First-principles data

FeSn4 (space group P4/mmm), (111) surface; r2SCAN meta-GGA; surface energy: 0.69 J/m^2
GdCuHg7Cd3Te4Se8 (space group P1); r2SCAN+rVV10; enthalpy of formation: -0.44 eV/atom
PbO2 (space group P2/m); a learned potential, at 300 K with vibrations, on a structure that the potential relaxed and DFT didn't; finite-temperature volume V at 300 K (MLIP, vibrations included): 15.34 A^3/atom; vs experiment: PbO2 (P42/mnm): volume = 13.88 Å³/atom (diffraction)
BaSr4O5 (space group P-3m1); r2SCAN meta-GGA; crystal density: 5.30 g/cm3; decomposition energy (negative if stable): 8 meV atom⁻¹; cohesion energy: 5.27 eV/atom
Co3VN4 (space group P-43m), neutral vacancy on the N sublattice; r2SCAN meta-GGA; ΔM_tot per vacancy: 0.82 Bohr magnetons
Li7AgCo8C32O32 (space group Cm); HSE06 hybrid DFT; computed energy band gap: 3.89 eV
Cs2MgCl4 (space group Pnma); r2SCAN+rVV10; bulk elastic modulus: 15 GPa
NaZr4N6 (space group Cmcm); r2SCAN meta-GGA; computed energy band gap: 0.40 eV
VMoC (space group Pna21); GGA-PBEsol; crystal density: 7.71 g/cm3; decomposition energy (negative if stable): 31 meV atom⁻¹; N(E_F): 0.58 per eV per atom
BiAuTe (space group P213); r2SCAN meta-GGA; net magnetic moment μ: 0.00 Bohr magnetons per atom
NiThN2 (space group I4/mcm); r2SCAN meta-GGA; bulk elastic modulus: 189 GPa
Cu2Ti5O12 (space group P-1); r2SCAN+U+rVV10; crystal density: 4.39 g/cm3; decomposition energy (negative if stable): 58 meV atom⁻¹
CuAsF6 (space group R-3); r2SCAN meta-GGA; enthalpy of formation: -2.01 eV/atom
LaY2O3(OH)Se (space group R-3m); r2SCAN+rVV10; computed minimum direct band gap: 2.65 eV
V2O(BO3) (space group Pnma); r2SCAN meta-GGA; crystal density: 4.34 g/cm3; decomposition energy (negative if stable): 8 meV atom⁻¹; cohesion energy: 6.41 eV/atom; N(E_F): 0.38 per eV per atom
In (space group Cmcm); r2SCAN+rVV10; enthalpy of formation: -0.01 eV/atom
TiNi2Hg3 (space group Fd-3m); r2SCAN meta-GGA; bulk elastic modulus: 109 GPa
Cs2ZnTe2 (space group Pccm); r2SCAN+rVV10; volume: 41.8 A^3/atom
NaPtIr2Te6 (space group P-31m); r2SCAN+rVV10; crystal density: 8.58 g/cm3; decomposition energy (negative if stable): 64 meV atom⁻¹; cohesion energy: 4.17 eV/atom; N(E_F): 0.26 per eV per atom
FePtGa2 (space group P21); r2SCAN meta-GGA; bulk elastic modulus: 147 GPa
LaPrNi8Ru2 (space group Pmm2); r2SCAN meta-GGA; elastic shear modulus: 61 GPa; Young's modulus of elasticity: 160 GPa
Al2O3 (space group Pna21); HSE06 hybrid DFT; enthalpy of formation: -3.13 eV/atom; vs experiment: formation enthalpy = -397 kcal/mol (κ, 298 K)
Cs3Nb9Sb7 (space group Pmm2); r2SCAN+rVV10; enthalpy of formation: -0.18 eV/atom
Cu2SiSe3 (space group P21/c); r2SCAN+rVV10; elastic shear modulus: 23 GPa; Young's modulus of elasticity: 61 GPa